- brookite TiO2 (Pbca): HSE computed smallest direct gap 3.832 eV [lab value: band gap 3.26 eV (brookite)]
- trigonal AgCu6In5 (P3m1): r2SCAN+D3(BJ) computed energy band gap 0.00 eV
- zinc-blende NbN: r2SCAN+rVV10 electronic density of states near the Fermi level (within about 0.2 eV) 0.624 states/eV per atom, mean magnitude of the group velocity on the Fermi surface 4.068 10⁵ m/s
- hexagonal WN (P-6m2): PET-OMat-S (machine-learned potential) bulk modulus B 374 GPa [lab value: bulk modulus 383 GPa]
- Fe5GeSi2 (Pbam): GGA-PBE enthalpy of formation -0.20 eV atom⁻¹
- trigonal ordered In0.5Ga0.5As (P3m1), in the InGaSb2 lattice: PET-OMat-S (machine-learned potential) GH 21.59 GPa, modulus of elasticity (Hill average) 43.12 GPa, elastic tensor component C11 44.49 GPa, elastic tensor component C12 1.89 GPa, elastic tensor component C13 -3.25 GPa, elastic tensor component C33 49.23 GPa
- trigonal La2ScIn9 (P-3m1): GGA-PBEsol unit-cell parameter a 6.552 Å, cell parameter along the c axis 8.009 Å, density ρ 7.563 g/cm³, mean distance to the closest neighbouring atom 3.197 Å, minimum distance from In to its nearest neighbors 3.170 Å, maximum first-shell In–neighbour separation r_max 3.412 Å
- NiZnO2 (P1): r2SCAN+rVV10 conduction-band effective mass 0.26 m_0
- BiSbSe3, 2D slab, uniaxial ε = +1% along the shortest lattice translation: DFT-LDA E(ε) − E(0) 0.619 meV/atom, uniaxial stress (tension positive) 0.665 N/m
- rhombohedral BiTaC2 (R3m): PBEsol+D3(BJ)+SOC computed energy band gap 0.48 eV
- SnGeHf2O8 (Cmm2): r²SCAN conduction-band effective mass 0.42 m_0
- Pt: GGA-PBEsol Debye temperature (elastic) 239.9 K [lab value: Debye temperature 229 K]